DFT results

PET-MAD-S 1.6 (machine-learned potential) gives HgInAu6Mg4 [P2/m, #10] a Debye temperature from elastic wave velocities of 161.1 K.

GAM gives the (100) surface of Cs2RbMnO4 [Imm2] (15.7 Å film) a net magnetic moment μ of 0.25 μ_B/atom.

HSE06 predicts that a neutral Ga antisite on the In site (Ga_In) (5-fold site) in GaIn3Zn4Ca2 [P-4m2, #115] (supercell size: 30 atoms) has a density of states N(E) averaged over approximately E_F ± 0.4 eV of 0.306 states/eV per atom.

HSE06 gives a neutral O monovacancy (V_O) in TaCs2OCl5 [I4mm, #107] (supercell size: 36 atoms) a computed max. energy gap near E_F of 3.270 eV and a largest on-site spin moment of 0.824 Bohr magnetons.

N12-SX gives a neutral H monovacancy (V_H) in MnNaCs2H6 [P-3m1, #164] (supercell size: 30 atoms) (remark: doubtful) a computed max. energy gap near E_F of 1.121 eV.

PBEsol gives CdZnO2 [C2/m] a volume of 11.3 Å^3/atom.

r2SCAN gives SnRhMnTi [F-43m, #216] (remark: doubtful: the cells may be in different spin or electronic states, so their differences needn't come from the stated change) a lattice parameter a of 6.173 Å.

GAM gives a neutral Ta antisite on the Fe site (Ta_Fe) in Fe6Ta2B [Fm-3m, #225] (supercell size: 36 atoms) (remark: doubtful) a net magnetic moment of the simulation cell (spin only) of 21.31 Bohr magnetons.

r2SCAN predicts that a neutral Se monovacancy (V_Se) in In2Se [P6_3/mmc, #194] (In-rich case, periodic cell with 24 atoms) has an E_form of 1.09 eV.

r2SCAN predicts that IrCs2Cl4Br2 [I4/mmm, #139] has a net magnetic moment μ of 0.11 μ_B/atom.

BLYP gives Ni2In-type CoMnGe a density of states N(E) averaged over approximately E_F ± 0.4 eV of 0.849 states/eV per atom, a DOS spin polarization near E_F of -18.69 % and a largest on-site spin moment of 2.809 Bohr magnetons. Measurements on it find an ordered moment of 2.4 μB (hexagonal Ni2In-type, for Mn, NMR).

HSE06 predicts that Sr on the Mo site (Sr_Mo) in A15 Mo3Ge [Pm-3n, #223] (substituted fraction x = 1/24) has a density of states N(E) averaged over approximately E_F ± 0.4 eV of 0.404 states/eV per atom.

MACE-MPA-0 (machine-learned potential) gives NiCo3B4 [Cm, #8] a K_0 of 254 GPa.

r2SCAN gives a neutral Sr monovacancy (V_Sr) in SrRaBr4 [R-3m, #166] (supercell size: 24 atoms) a net magnetic moment of the simulation cell (spin only) of 2 Bohr magnetons and a largest on-site spin moment of 0.160 Bohr magnetons.

PET-OMat-S (machine-learned potential) gives a neutral Ag antisite on the Ca site (Ag_Ca) in CuAgYCa [F-43m, #216] (32-atom simulation cell, with respect to the elemental phases) an E_form of 0.78 eV.

PBEsol predicts that a neutral Sb monovacancy (V_Sb) (5-fold site) in Ni4MgCa2Sb3 [P-4m2, #115] (30-atom simulation cell, with respect to the elemental phases) has an E_form of 2.80 eV.

rev-vdW-DF2 predicts that a sheet of HfSeHBr [R3m] (1 layer) has a conduction-band effective mass of 0.41 m₀.

r2SCAN predicts that Lu substituting for Ti in ilmenite NiTiO3 [R-3] (1 in 8) (remark: not the ground state) has a substitution energy of 1.45 eV.

r2SCAN+SOC gives BaNa2SiSe4 [I-42m, #121] a conduction-band effective mass of 0.45 m₀.

PBEsol gives a neutral O monovacancy (V_O) (site 1 of 3) in NiSe2O5 [C2/c, #15] (32-atom simulation cell, with respect to the elemental phases) an E_form of 1.62 eV.

HSE06 predicts that RbO4I [I41/a] (remark: doubtful: two programs disagree under PBEsol) has a computed band-gap energy of 4.72 eV.

AM05 predicts that the AlCu3Ti2 (010) surface [Cmmm, #65] (slab thickness = 12.7 Å) has a computed band-gap energy of 0.00 eV.

r2SCAN gives the Sc4Y (110) surface [I4/m, #87] (slab thickness = 10.4 Å) a WF of 3.05 eV.

HSE06 predicts that a neutral O monovacancy (V_O) (next to 2 Sc) in WSc2Ba3O9 [P-3m1, #164] (supercell size: 30 atoms) (remark: doubtful: the moment doesn't fit the electron count, so bands are partly filled on this k-mesh) has a computed max. energy gap near E_F of 2.354 eV, a computed HOMO-LUMO energy gap ΔE_HL of 0.000 eV, a net magnetic moment of the simulation cell (spin only) of 1.5 Bohr magnetons and a largest on-site spin moment of 0.363 Bohr magnetons.

r2SCAN predicts that Ge substituting for Ga in Ti2MoGa2 [P4/mbm] (1 in 12) has a substitution energy of -0.73 eV.

r2SCAN gives AlHg2Cu5 [Fmmm, #69] a density of states N(E) averaged over approximately E_F ± 0.4 eV of 0.236 states/eV per atom.

OFR2 gives a neutral O vacancy (4-fold site) in FeBiO4 [Cmmm] (24-atom cell) a density of states N(E) averaged over approximately E_F ± 0.4 eV of 0.255 states/eV per atom, a DOS spin polarization near E_F of 0.85 % and a largest on-site spin moment of 3.921 Bohr magnetons.

PBEsol+DMFT gives V2Ta2N3 [Fmmm, #69] a largest persistent d-electron local moment in the paramagnet of 0.508 Bohr magnetons, a max. d-shell μ_inst of 1.852 Bohr magnetons and a quasiparticle mass renormalisation of 1.503.

HSE06 gives BiTl4Na4Cs4Sb3 [R3m, #160] a volume of 40.8 Å^3/atom.

r2SCAN+SOC predicts that W on the Nb site (W_Nb) in Nb4O5 [P4_2/nmc, #137] (substituted fraction x = 1/16) has a density of states N(E) averaged over approximately E_F ± 0.4 eV of 0.261 states/eV per atom.

SevenNet-0 (machine-learned potential) gives NbTa3O8F4 [Pmm2, #25] a heat of formation of -2.95 eV per atom.

TASK predicts that a neutral Sb antisite on the Al site (Sb_Al) (site 3 of 6) in Al6AsSb5 [Cm, #8] (supercell size: 48 atoms) has a computed max. energy gap near E_F of 0.862 eV and a computed HOMO-LUMO energy gap ΔE_HL of 0.732 eV.